r2SCAN gives Cu1 Ge2 Th1 Zn1 [I-4m2] a formation enthalpy of -0.43 eV per atom. r2SCAN gives LuO(OH) [P21/m] a formation enthalpy of -2.84 eV per atom. r2SCAN gives F6 Li1 Rb2 Y1 [Fm-3m] a crystallographic density D$_x$ of 4.08 g cm⁻³ and a cohesive energy of 4.85 eV per atom. r2SCAN+D4 predicts that Bi1 I1 Te1 [P3m1] has a net spin moment of 0.00 Bohr magnetons per atom. r2SCAN predicts that Ce1 Ru1 Sn1 [Pnma] (remark: the magnetic order is undecided) has a maximum local moment m$_{max}$ of 0.74 μB, a J$_s$ of 0.00 T, an absolute value of the spin polarization at E$_F$ of 0.0 % and an energy of the lowest non-ferromagnetic order relative to the ferromagnetic state of -1 meV per magnetic atom. When Ce1 Ru1 Sn1 (monoclinic CeCoAl-type 3c superstructure, C2/m) is measured, the saturation moment per atom is 0.2367 μB (single crystal, along c, 1.8 K, vibrating sample magnetometry). TASK predicts that PbFCl-type ZrOS has a calculated direct–fundamental bandgap difference (TASK) of 0.00 eV. r2SCAN predicts that B4 Ir3 U1 [P6$_3$/m] has a formation enthalpy of -0.35 eV per atom. PBEsol barriers and modes in the five-frequency model predicts that a dilute solid solution of tin in silver held at 425 °C and −1.5 GPa (remark: positive pressure is hydrostatic tension) has a base-10 logarithm of the solute diffusivity D in cm²/s of -14.28. r2SCAN predicts that a (100)-oriented La1 Ni2 Sb2 surface [P4/nmm] has a r2SCAN E$_{ads}$(CH$_4$, molecular) of -0.22 eV. r2SCAN predicts that Al1 In1 O4 Zn1 [P2/m] has a formation enthalpy of -2.30 eV per atom. r2SCAN predicts that AlAsO4 [Pnma] has a crystallographic density D$_x$ of 4.34 g cm⁻³ and a cohesive energy of 5.12 eV per atom. Experimentally, AlAsO4 (P3121) has a density of 3.25 g/cm³. r2SCAN+rVV10 predicts that the (010) surface of BaSr2Pt3 [Cmcm] has a specific surface energy of 0.48 J m-2. r2SCAN gives BOF [Pca21] a net spin moment of 0.00 Bohr magnetons per atom. r2SCAN gives Br1 C1 Gd3 N1 [P3m1] a formation enthalpy of -1.28 eV per atom. r2SCAN+rVV10 gives B1 P1 S2 Se2 [C2] a formation enthalpy of -0.24 eV per atom. r2SCAN+rVV10 gives Br2 C1 Gd2 [P-3m1] a V/N of 24.4 Å³/atom. r2SCAN+U gives CdI2-type MnO$_2$ a V/N of 11.1 Å³/atom. Experiment gives MnO2 (P42/mnm) a volume of 9.24 Å³/atom (diffraction). HSE06 predicts that As4 Se6 [Fd-3m] has a calculated bandgap energy of 2.10 eV. Measurements on As4 Se6 (amorphous) find an optical gap of 1.77 eV. HSE06 gives LiAlS2 [F-43m] a calculated bandgap energy of 1.21 eV. r2SCAN gives a (110)-oriented F4 Mg1 Na2 surface [I4/mmm] (remark: perhaps lowered by a distortion) a specific surface energy of 0.52 J m-2. r2SCAN+U gives Na1 Ni3 O6 [Cmcm] (remark: the magnetic order is undecided) a maximum local moment m$_{max}$ of 0.93 μB, a J$_s$ of 0.00 T and an energy of the lowest non-ferromagnetic order relative to the ferromagnetic state of 0.0 meV per magnetic atom. r2SCAN+rVV10 gives Ba2ZnUO6 [Fm-3m] a V/N of 14.6 Å³/atom. r2SCAN gives RbPd5Pb3 [P4/mmm] a formation enthalpy of -0.31 eV per atom. r2SCAN gives Ca1 Hf1 O5 Si1 [C2/c] a V/N of 12.7 Å³/atom.